DFT (PBEsol) run on Ba6ZrSe5S3 [Fmm2] finished: hole mass (harmonic mean over directions) = 0.715 m_e, shear modulus (Hill average) = 22.69 GPa, Young's modulus (Hill average) = 57.25 GPa, highest zone-centre vibration of the computed cell = 257.2 cm⁻¹, energy of mixing from Ba6ZrS8 and Ba6ZrSe8 in the Fm-3m structure = 9.612 meV/atom, Poisson's ratio (Hill average) = 0.261
HISS run on Lu2MnCo2 [Immm], on the lattice of Y2MnCo2 (remark: doubtful: it relaxed to a cell whose proportions differ from the given one's by over 8%) finished: net moment = 1.44 μB per atom
AM05 run on ordered MgTe0.25Se0.75 [Pm-3m] finished: volume = 21.8 Å³ per atom
DFT (r2SCAN) run on MgIr2Ga [P4/mmm] finished: lowest optical phonon at the zone centre (negative if imaginary) = 90.42 cm⁻¹
DFT (PBEsol) run on chalcopyrite ZnSnP2 [I-42d] finished: lowest optical phonon at the zone centre (negative if imaginary) = 79.62 cm⁻¹, mean lattice thermal conductivity at 300 K = 39.56 W/(m K), lattice thermal conductivity across the c axis at 300 K = 38.75 W/(m K), lattice thermal conductivity along the c axis at 300 K = 41.18 W/(m K), mean lattice thermal conductivity at 300 K with a single isotope of each element = 45.61 W/(m K) [experiment: thermal conductivity 4.2 W/(m K) (polycrystal, 300 K, flash thermal diffusivity)]
rSCAN run on Hf2ZrRh [P4/mmm] finished: volume = 19.6 Å³ per atom
hybrid DFT (HSE06) run on Zr3V3Au2 [R32] finished: energy of formation = -0.14 eV per atom
LC-ωPBE run on Mg2Cd4TeSSe4 [C2/m], -2.25% biaxial strain in the (001) plane (remark: doubtful) finished: calculated band gap = 4.77 eV
PET-OMAD-S (machine-learned potential) run on BaLaTeS [C2/m] finished: energy of formation = -1.75 eV per atom
DFT (LDA) run on AgHg2BSe4 [I-4] finished: elastic constant C44 = 24.56 GPa, Poisson's ratio (Hill average) = 0.373, longitudinal speed of sound in a polycrystal = 3.560 km/s, transverse speed of sound in a polycrystal = 1.603 km/s, elastic Debye temperature = 189.4 K
PET-MAD-S 1.6 (machine-learned potential) run on AgInSn2 [P4/mmm] finished: elastic constant C44 = 11.03 GPa, Poisson's ratio (Hill average) = 0.417, longitudinal speed of sound in a polycrystal = 2.703 km/s, transverse speed of sound in a polycrystal = 1.021 km/s, elastic Debye temperature = 119.5 K
DFT (LDA) run on Zn2TiGeO6 [R3] finished: hole mass (harmonic mean over directions) = 2.612 m_e
HISS run on Cu2CdSiSeTe3 [Cm], -3% uniaxial strain along [100], other dimensions held (remark: without LO-TO splitting) finished: top optical phonon = 416 cm⁻¹
DFT (PBEsol) run on M'-LuTaO4 [P2/c] finished: shear modulus (Hill average) = 70.93 GPa, Young's modulus (Hill average) = 183.5 GPa, energy relative to the C2/c structure = -4.52 meV/atom, Poisson's ratio (Hill average) = 0.293, longitudinal speed of sound in a polycrystal = 4.962 km/s
DFT (r2SCAN) run on ordered Sc0.25In0.25Al0.5N [R-3m] finished: mean electron mass = 0.53 electron masses
hybrid DFT (HSE06) run on A-type Y2O3 [P-3m1], at 8 GPa finished: calculated smallest direct gap = 6.395 eV [experiment: Y2O3 (Ia-3) at ambient pressure: band gap 5.6 eV (approximate)]
DFT (LDA) run on Ga3AlN3As [P3m1] finished: volume = 13.2 Å³ per atom
HSE06+D3(BJ) run on skippenite (Bi2Se2Te) [R-3m], +1.5% biaxial strain in the (0001) plane finished: lowest optical phonon at the zone centre (negative if imaginary) = 45.83 cm⁻¹
MACE-MPA-0 (machine-learned potential) run on CuNiCo4 [F-43m] finished: lowest optical phonon at the zone centre (negative if imaginary) = -52.64 cm⁻¹
DFT (PBEsol) run on ordered PbSnS1.5Se0.5 [R-3m], -1.5% uniaxial strain along [0001] (remark: without LO-TO splitting) finished: top optical phonon = 230 cm⁻¹
r2SCAN+SOC run on IrAuSn4 [P4/mmm] finished: volume = 23.1 Å³ per atom
DFT (PBEsol) run on YTaB4 [P6/mmm] finished: resistivity times mean free path, ρλ (in the basal plane) = 15.77 10⁻¹⁶ Ω m², resistivity times mean free path, ρλ (along c) = 29.08 10⁻¹⁶ Ω m², Poisson's ratio (Hill average) = 0.136, longitudinal speed of sound in a polycrystal = 7.961 km/s, transverse speed of sound in a polycrystal = 5.168 km/s, elastic Debye temperature = 779.5 K
SG4 run on ordered CdGe0.5Si0.5As2 [I-4] finished: volume = 24.3 Å³ per atom
MS1 run on ordered Pd3Te1.5Se0.5 [R3] finished: density of states within about 0.2 eV of the Fermi level = 0.303 states/eV per atom
hybrid DFT (HSE06) run on Cd3SeC3 [P-6m2] finished: density of states within about 0.2 eV of the Fermi level = 0.211 states/eV per atom
DFT (PBEsol) run on Ca2BiCl [R-3m] finished: volume = 29.7 Å³ per atom
hybrid DFT (HSE06) run on Al4NP2As [Pm] (remark: doubtful) finished: hole mass (harmonic mean over directions) = 0.368 m_e
DFT (PBEsol) run on ZrWGe [P-62m] (remark: doubtful) finished: resistivity at 300 K = 170.6 μΩ cm
DFT (PBEsol) run on CaPt3P [I4mm] finished: elastic constant C33 = 288.1 GPa, elastic constant C44 = 60.09 GPa, Drude plasma energy (mean over directions) = 3.808 eV, Drude plasma energy (in the basal plane) = 3.371 eV, Drude plasma energy (along c) = 4.559 eV, resistivity times mean free path, ρλ (mean over directions) = 13.78 10⁻¹⁶ Ω m²
DFT (PBEsol) run on BaBi2S4 [Cmcm] finished: mean electron mass = 0.25 electron masses
HISS run on In3Ga2P3As2 [Imm2], -1% biaxial strain in the (001) plane finished: volume = 23.8 Å³ per atom
DFT (PBEsol) run on ordered KLi2As0.5Sb0.5 [Pmm2] (remark: doubtful) finished: static permittivity = 11.7